According to DD-r²SCANH with spin-orbit coupling, BaAg2SiS4 (I-42m) has a calculated band gap of 2.54 eV. Experimentally, BaAg2SiS4 (I-42m) has a band gap of 2.32 eV (powder, diffuse reflectance).

At the r²SCAN+D4 level, V6MoSe14 (P63/m) shows a density of 5.73 g/cm³ and an energy above competing phases of 24 meV/atom.

According to r²SCAN, Zr2Re3Os (R-3) has a net magnetic moment of 0.00 μB per atom.

At the r²SCAN level, Zr3Hf6CsN12 (P31m) shows a formation energy of -1.72 eV per atom.